formula	space group	system	functional	remark	result	observed
MgMnCo2Ag2	#11	-2.25% uniaxial strain parallel to [001]	PBEsol	-	magnetic moment 0.86 μB per atom	-
Zr3Nb3C4	#156	-	r2SCAN	-	V/N 14.6 Å^3/atom	-
Mg2HfSiO6	#9	-	r2SCAN	-	m_e* 0.46 m0	-
InGa2Sb3	#156	-	PBE	-	V/N 32.2 Å^3/atom	-
Ga5P3As2	R3m	-	PET-OMat-S (machine-learned potential)	-	bulk modulus B_0 68 GPa	-
In3AlAs4	Cm	-1% biaxial strain in the (001) plane	PBEsol	-	V/N 26.4 Å^3/atom	-
B2NAs	#156	-	PET-OMat-S (machine-learned potential)	without LO-TO splitting	highest phonon wavenumber at q = 0 (without LO–TO splitting) 873 cm-1	-
akimotoite (MgSiO3)	R-3	-	PBE+D3(BJ)	-	V/N 8.8 Å^3/atom	volume 8.75 Å³/atom (diffraction)
TaWS2Se2	-	2D form, uniaxially strained in-plane by +1.6%, normal to a shortest lattice vector	PBE+SOC	-	mean density of states in a window of roughly ±0.2 eV centred on E_F 0.450 states/eV per atom	-
zinc-blende GaBi	-	+0.5% uniaxial strain parallel to [110]	PW91	-	calculated E_gap 0.00 eV	-
LiH2N	#138	-	PBE+D3(BJ)	without LO-TO splitting	highest phonon wavenumber at q = 0 (without LO–TO splitting) 3317 cm-1	LiH2N (tetragonal lithium amide, I-4): highest zone-centre phonon 3324 cm⁻¹ (powder, Raman microscopy)
19H-SiC	P3m1	+1% biaxial strain in the (10-10) plane	GLLB-SC	-	calculated E_gap 3.13 eV	unstrained SiC (6H, P63mc): band gap 3.03 eV (300 K)